DFT results

Ge2BiSbTe5 (space group R3m), at 6 GPa by rev-vdW-DF2 -> change in cell volume -11.97 %
orthorhombic barium metatitanate by DFT (PBE) (remark: without LO-TO splitting) -> highest phonon wavenumber at q = 0 (without LO–TO splitting) 553 cm-1 [observed: highest zone-centre phonon = 532 cm⁻¹ (Raman scattering)]
calcite-type VBO3 (space group R-3c), -0.5% biaxial strain in the (0001) plane by DFT (PBE) -> V/N 9 A^3/atom [observed: unstrained VBO3 (R-3c): volume = 8.64 Å³/atom (diffraction)]
HfGe (space group Fm-3m) by DFT-LDA -> V/N 19 A^3/atom
CdZnTe2 (space group P3m1) by DFT (PBE) -> single-crystal elastic constant C33 75.07 GPa, single-crystal elastic constant C44 13.75 GPa, Poisson's ratio (Voigt–Reuss–Hill average) 0.324, longitudinal sound velocity v_l (polycrystalline) 3.288 km/s, shear sound speed (polycrystalline) 1.678 km/s, θ_D from elastic constants 174.0 K
SnGeSSe, sheet by HSE06 hybrid DFT (remark: doubtful) -> electron affinity 3.5 eV
diindium trioxide (space group Pbca) by HSE06@PBE -> calculated E_gap 2.3 eV [observed: In2O3 (Ia-3): optical gap = 3.75 eV (direct, undoped)]
strontium pyrotantalate (space group Fd-3m), cell parameters taken from Ca2Ta2O7 by DFT (PBE) -> minimum optical phonon frequency ω_min at the Γ point (imaginary modes negative) 60.05 cm-1, relative permittivity ε_r (electronic contribution, averaged over directions) 4.947, directionally averaged long-wavelength refractive index 2.224, signed birefringence (n_ε − n_ω) 0.000
Mg3InGaO6 (space group R3m) by DFT (PBEsol) -> electron effective mass 0.29 m_e
AlAg (space group P4/nmm), cell parameters taken from AlCu by RPBE -> near-Fermi-level density of states (DOS, window half-width ≈ 0.2 eV) 0.212 states/eV per atom, ⟨v_F⟩ 10.07 10⁵ m/s
AlRe3 (space group Fm-3m) by PET-MAD-S 1.6 (machine-learned potential) -> V/N 14 A^3/atom
molybdenum sulfoselenide (space group P-6m2) by GFN1-xTB (tight binding) (remark: doubtful: it relaxed to a cell whose proportions differ from the given one's by over 8%) -> calculated smallest direct gap 0.973 eV
stannic selenide, two-dimensional (2D) nanosheet by PBEsol+D3(BJ) -> calculated smallest direct gap 1.044 eV
Ge2Y2Te5 (space group P-3m1) by DFT-LDA -> calculated smallest direct gap 0.864 eV
Nb5N6 (space group P6_3/mcm) by DFT (PBE) -> near-Fermi-level density of states (DOS, window half-width ≈ 0.4 eV) 0.281 states/eV per atom
NbMoN2 (space group P-3m1), ε_[0001] = -3%, uniaxial by WC -> near-Fermi-level density of states (DOS, window half-width ≈ 0.2 eV) 0.398 states/eV per atom
chalcopyrite CuGaTe2 (space group I-42d), on the lattice of CuAlTe2 by DFT (PBEsol) -> Voigt–Reuss–Hill shear modulus 26.79 GPa, E_VRH 69.23 GPa, single-crystal elastic constant C11 78.97 GPa, single-crystal elastic constant C12 44.19 GPa, single-crystal elastic constant C13 43.94 GPa [observed: unstrained CuGaTe2 (chalcopyrite, I-42d): Young's modulus = 60.4 GPa (ultrasound)]
SnSi3C4 (space group P-43m), ε_[111] = +0.5%, uniaxial by GFN1-xTB (tight binding) -> strain energy 0.319 meV/atom, uniaxial normal stress (compression negative) 1.760 GPa
B1 hafnium(III) nitride by DFT (PBEsol) -> near-Fermi-level density of states (DOS, window half-width ≈ 0.2 eV) 0.298 states/eV per atom, ⟨v_F⟩ 11.04 10⁵ m/s, Voigt–Reuss–Hill shear modulus 167.7 GPa, E_VRH 422.2 GPa, single-crystal elastic constant C11 646.7 GPa, single-crystal elastic constant C12 114.7 GPa [observed: shear modulus = 202 GPa (cubic), Young's modulus = 530 GPa (fcc), C11 = 679 GPa (295 K, neutron scattering), C12 = 119 GPa (295 K, neutron scattering)]
ScTaIn2As2 (space group F222), +2.25% biaxial strain in (001), no Poisson relaxation by SevenNet-l3i5 (machine-learned potential) -> strain energy 13.28 meV/atom, avg. in-plane stress (+ = tension) 4.593 GPa
Hf4S7Se (space group P3m1), (0001) in-plane biaxial strain of -1.5% by MACE-MPA-0+D3(BJ) (machine-learned potential) -> V/N 21 A^3/atom
CuCrO2 (space group C2/m), +0.8% uniaxial strain along [001] by r2SCAN meta-GGA -> magnetic moment per atom 0.0 μB per atom
NbNiAl2 (space group I-4m2), ε_[100] = +2%, uniaxial by DFT (PBE) -> lattice parameter c 8.189 Å, mass per unit volume 5.738 g cm⁻³, mean NN distance 2.697 Å, minimum first-shell coordination distance d_min of Ni 2.696 Å, longest Ni–X distance (X = first-shell neighbor) 2.850 Å, mean transverse normal strain -0.845 %
CdHgZnTe3 (space group P3m1) by PET-OMAD-S (machine-learned potential) -> V/N 32 A^3/atom